DFT results

Within Vashishta (force field), 8H-SiC in P63mc (+1% uniaxial strain along [1-100], other dimensions held) is found to have an E(ε) − E(0) of 1.283 meV atom⁻¹ and a uniaxial stress (tension positive) of 3.928 GPa.
Pt1 S2 Se2 Sn1 in Pm (+1.5% biaxial strain in the (001) plane) was studied in PBE+D3(BJ), where its volume per atom equals 21.4 Å3/atom.
Within HSE06, Be2Zn2SeSTe2 in P3m1 is found to have a calculated direct band gap of 1.890 eV.
Within Stillinger-Weber (force field), ordered Cd0.75Hg0.25S0.25Te0.75 in Pm is found to have a lowest ω_opt(Γ) (< 0 if imaginary) of 53.45 cm⁻¹.
Ge2 Sc2 Te5 in P3m1 was studied in PBE, where its DOS within ~0.4 eV of E_F equals 0.217 states/eV per atom.
Pd5 Zn5 Zr2 in Cm (-1.6% biaxial strain in the (001) plane) was studied in PBE, where its DOS within ~0.4 eV of E_F equals 0.508 states/eV per atom, its E(ε) − E(0) equals 5.343 meV atom⁻¹ and its half-trace of the in-plane stress tensor (compression negative) equals -3.451 GPa.
Within PBEsol, Al1 Ga1 In1 P3 in Cm (remark: without LO-TO splitting) is found to have an ω_max(Γ) of 424 cm⁻¹.
In the lab, Au1 Ga2 (Fm-3m) shows a melting point of 764 K. Within PBEsol, Au1 Ga2 in Fm-3m is found to have a DOS within ~0.2 eV of E_F of 0.307 states/eV per atom, a mean carrier speed at the Fermi energy of 11.19 10⁵ m/s and a melting point of 693.0 K.
CsCl-type ruthenium aluminide (-1% uniaxial strain along [111]) was studied in PET-OMAD-S (machine-learned potential), where its lowest ω_opt(Γ) (< 0 if imaginary) equals 313.9 cm⁻¹.
Within PBE, a free-standing 2D crystal of ordered W0.5Mo0.5S1.5Se0.5 (remark: doubtful) is found to have an IP of 5.85 eV.
PbCd2SeTe2 in Imm2 (at 2 GPa) was studied in r2SCAN, where its cell length a equals 4.475 angstrom, its unit-cell edge length b equals 4.684 angstrom, its unit-cell edge length c equals 20.07 angstrom, its mass per unit volume equals 6.048 g/cm3, its mean distance to the closest neighbouring atom equals 2.768 angstrom and its shortest Se–X distance (X in the first shell) equals 2.655 angstrom.
F1 H2 La1 in P4/mmm (on the lattice of YH2F) was studied in PBEsol, where its mean distance to the closest neighbouring atom equals 2.123 angstrom and its average of the 6 shortest interatomic distances from the La site equals 2.126 angstrom.
WSiO4 in F-43m (at 1.5 GPa) was studied in PBEsol, where its mass per unit volume equals 3.514 g/cm3 and its mean distance to the closest neighbouring atom equals 1.655 angstrom.
tetragonal zircon BiVO4 in I41/amd (at 12 GPa) was studied in LDA, where its calculated band gap E_g equals 1.98 eV.
Ir7 Pt1 in Cmmm (+2.4% biaxial strain in the (010) plane) was studied in PBEsol, where its DOS within ~0.2 eV of E_F equals 1.079 states/eV per atom, its E(ε) − E(0) equals 30.02 meV atom⁻¹ and its half-trace of the in-plane stress tensor (compression negative) equals 13.50 GPa.
fluorite-type SrCl2 in Fm-3m (+2% biaxial strain in the (001) plane) was studied in PBEsol, where its directional harmonic mean hole mass ⟨1/m_h*⟩⁻¹ equals 0.998 m_0, its E(ε) − E(0) equals 5.367 meV atom⁻¹ and its half-trace of the in-plane stress tensor (compression negative) equals 1.548 GPa.
Within GW (G₀W₀@PBE), Al1 As1 Ga2 P2 in P3m1 (+1% uniaxial strain along [1-100]) is found to have a calculated band gap E_g of 1.97 eV.
Mg2CrMoO8 in Amm2 was studied in r2SCAN (remark: doubtful: it includes the strain energy of another functional's geometry), where its formation energy per atom equals -2.38 eV per atom.
Within PBEsol, CsNiCl3 in P63/mmc (+2.4% uniaxial strain along [0001]) is found to have a total magnetic moment per atom of 0.40 μB per atom.
beta-Bi2Pd (+2.4% biaxial strain in the (001) plane, other dimensions held) was studied in PBE+D3(BJ), where its lowest ω_opt(Γ) (< 0 if imaginary) equals 39.39 cm⁻¹.
Within PBE, Au2 Na1 in Fd-3m (-0.5% biaxial strain in the (001) plane) is found to have a mass per unit volume of 11.11 g/cm3, a mean distance to the closest neighbouring atom of 2.955 angstrom, a shortest Na–X distance (X in the first shell) of 3.279 angstrom, a longest center-to-vertex distance in the Na coordination polyhedron of 3.434 angstrom and an ε_⊥ (normal to the (001) plane) of 0.614 %.
In1 N3 Y2 in Immm was studied in PET-OMAD-S (machine-learned potential) (remark: without LO-TO splitting), where its ω_max(Γ) equals 512 cm⁻¹.
As measured, LiZnN (F-43m) has a volume of 9.67 Å³/atom (diffraction). Within LDA, Nowotny–Juza lithium zinc nitride is found to have a volume per atom of 9.2 Å3/atom.
ZrTi3O8 in Cm (+3% uniaxial strain along [100]) was studied in PBEsol, where its cell length a equals 10.88 angstrom, its unit-cell edge length b equals 3.804 angstrom, its unit-cell edge length c equals 7.602 angstrom, its mass per unit volume equals 4.124 g/cm3, its mean distance to the closest neighbouring atom equals 1.934 angstrom and its shortest O–X distance (X in the first shell) equals 1.892 angstrom.